First-principles data

* VWCP in R3m: RPBE atomic volume 12.4 Å³/atom
* Ba in Im3̄m: revPBE atomic volume 67.4 Å³/atom [expt.: volume 62.50 Å³/atom (5 K, diffraction)]
* Al₃P₂As in P3m1: DFT (PBEsol) atomic volume 21.3 Å³/atom
* HfC2 in P6/mmm: PET-MAD-S 1.6 (machine-learned potential) (remark: doubtful: it relaxed to a cell whose proportions differ from the given one's by over 8%) atomic volume 8.6 Å³/atom
* WC-type TaN: PET-OMat-S (machine-learned potential) atomic volume 11.0 Å³/atom [expt.: volume 10.78 Å³/atom (diffraction)]
* B1 ScN: DFT (r2SCAN) atomic volume 11.4 Å³/atom [expt.: volume 11.46 Å³/atom (diffraction)]
* tetragonal GeS₂ in I4̄2d: PET-OMat-S (machine-learned potential) atomic volume 25.6 Å³/atom [expt.: volume 22.88 Å³/atom (diffraction)]
* antifluorite Na2Se in Fm-3m, -3% uniaxial strain along [001]: DFT (PBEsol) atomic volume 25.5 Å³/atom [expt.: unstrained Na2Se (Fm-3m): volume 26.31 Å³/atom (diffraction)]
* zincblende SiGe, -1.6% biaxial strain in the (001) plane: PET-OMat-S (machine-learned potential) atomic volume 21.5 Å³/atom
* SnGe₄Si in I4̄m2: DFT (PBEsol) atomic volume 24.2 Å³/atom
* tantalum vanadium carbide TaVC₂ in P6̄m2: DFT (PBE) atomic volume 12.1 Å³/atom
* tin phosphide SnP in I4mm: DFT (r2SCAN) atomic volume 22.4 Å³/atom